1. K3Ag3Bi2 (R-3m): HSE computed band-gap energy 1.52 eV
2. NaCaBiF6 (P3): r²SCAN E_form -3.26 eV per atom
3. Li2MgTiO4 (I-4m2): r²SCAN magnetization M 0.00 μB per atom
4. calcium hafnium oxide (CaHfO3) (R32): r²SCAN magnetization M 0.00 μB per atom
5. MgMn2TeCl4 (P-3m1): r²SCAN+U+rVV10 average volume per atom 23.4 Å3/atom
6. Mg3CoNi2 (Fd-3m): r²SCAN magnetization M 0.00 μB per atom
7. Fe6As2P (Amm2): r²SCAN magnetization M 0.00 μB per atom
8. RbZrVF7 (Cmcm): r²SCAN+U computed band-gap energy 2.36 eV
9. MoCoNi3B5 (Amm2), spin-restricted: r²SCAN E_form -0.27 eV per atom
10. iron monoxide (FeO) (I4_1/acd): r²SCAN+U average volume per atom 10.3 Å3/atom [measured: FeO (R-3m): volume 10.05 Å³/atom (10 K, diffraction)]
11. BaCuScS3 (Cmcm): GGA-PBE magnetization M 0.00 μB per atom
12. MgZr(BO3)2 (R-3): GGA-PBE average volume per atom 10.2 Å3/atom
13. Gd15YO20Se4 (P3m1): r²SCAN computed band-gap energy 2.58 eV
14. dicesium oxide (Cs2O) (P2_1/c): r²SCAN ρ 5.05 g/cc, cohesive energy of the solid 2.45 eV per atom [measured: Cs2O (R-3m): density 4.65 g/cm³, cohesive energy 2.58 eV per atom (heats of formation)]
15. barium titanium borate (BaTi(BO3)2) (P6_3/m): r²SCAN+rVV10 ρ 4.21 g/cc, decomposition energy (negative if stable) 10 meV/atom, cohesive energy of the solid 6.78 eV per atom
16. L21 Pd2TiAl: GGA-PBE E_form -0.75 eV per atom